First-principles data

Experimentally, GaAl2N3 (alloy, P63mc) has a band gap of 4.87 eV (film, optical transmittance and reflectance).
Task: estimate the HSE06 hybrid DFT result for GaAl2N3 (space group P63mc).
Answer: calculated widest gap near the Fermi level 4.564 eV and calculated gap between filled and empty levels 4.564 eV

Task: estimate the DFT (PBEsol) result for N substituting for O (site 2 of 4) in HfSi3O8 (space group #10) (with 6.25% nitrogen).
Answer: calculated widest gap near the Fermi level 1.123 eV and calculated gap between filled and empty levels 0.000 eV

Q: What does PBE0 give for TiBa3O5 (space group #140)?
A: The calculated widest gap near the Fermi level is 4.704 eV and the calculated gap between filled and empty levels is 4.704 eV.

In the lab, Si3N4 (amorphous) shows a band gap of 5.0 eV (298 K).
Q: What does PBE0@PBE give for beta-Si3N4 (space group P63/m)?
A: The calculated widest gap near the Fermi level is 6.496 eV and the calculated gap between filled and empty levels is 6.496 eV.

Q: What does SCAN give for ordered AlP0.25As0.75 (space group #160)?
A: The calculated widest gap near the Fermi level is 1.703 eV and the calculated gap between filled and empty levels is 1.703 eV.

In experiments on Mg0.25Zn0.75O (alloy, wurtzite, P63mc), the band gap is 3.8 eV (film, 300 K, optical absorption).
Task: estimate the HSE06@PBE result for a neutral vacant O site (site 1 of 4) in ordered Mg0.25Zn0.75O (space group #156) (periodic cell with 32 atoms).
Answer: calculated widest gap near the Fermi level 2.664 eV and calculated gap between filled and empty levels 2.664 eV

Q: What does DFT (PBEsol) give for a neutral vacant O site (site 2 of 2) in Au4CaSrO8 (space group #82) (periodic cell with 28 atoms)?
A: The calculated widest gap near the Fermi level is 1.148 eV and the calculated gap between filled and empty levels is 1.148 eV.

Task: estimate the PBEsol+D3 result for a neutral Mg-on-Zn antisite in MgCd2ZnSe4 (space group I-4) (32-atom cell).
Answer: calculated widest gap near the Fermi level 1.232 eV and calculated gap between filled and empty levels 1.232 eV

Experiment gives TiO2 (Pbcn) a band gap of 3.18 eV (powder, nanostructure, valence-loss EELS and UV-VIS diffuse reflectance).
Q: What does HSEsol give for vanadium substituting for Ti in columbite TiO2 (substituted fraction x = 1/8) (remark: doubtful)?
A: The calculated widest gap near the Fermi level is 2.854 eV.

Task: estimate the DFT (PBEsol) result for a neutral O interstitial in Sn3Ge3N8 (space group R3) (28-atom cell).
Answer: calculated widest gap near the Fermi level 0.769 eV and calculated gap between filled and empty levels 0.769 eV

Q: What does revTPSS give for a 2D sheet of MoTe2?
A: The calculated widest gap near the Fermi level is 1.104 eV and the calculated gap between filled and empty levels is 1.104 eV.

Q: What does PBEsol+D3(BJ) give for N substituting for C in Al2CO (space group P-6m2) (1 in 8)?
A: The calculated widest gap near the Fermi level is 1.722 eV and the calculated gap between filled and empty levels is 0.000 eV.